DFT results

Ti3NiAl2N (space group Fd-3m)
functional: r2SCAN meta-GGA
volume: 12.9 Å³ per atom
experiment: volume 13.12 Å³/atom (diffraction)

CsRa2Ni2F9 (space group R3m)
functional: r2SCAN+U
volume: 15.6 Å³ per atom

PrCd2 (space group P6/mmm)
functional: r2SCAN meta-GGA
volume: 26.1 Å³ per atom
experiment: PrCd2 (P-3m1): volume 25.29 Å³/atom (diffraction)

Sc5Co4Cu (space group P4/mmm)
functional: r2SCAN meta-GGA
volume: 15.8 Å³ per atom